Calculated properties

DFT-LDA run on Ta2NbN3 [P-6], Ta_{Nb}^×, vs. pure elements, 36 atoms/cell finished: formation energy E_f = 0.01 eV
DFT-LDA run on RuGa3 [P42/mnm] finished: cell volume per atom = 16.9 Å³ per atom [lab value: volume 17.56 Å³/atom (diffraction)]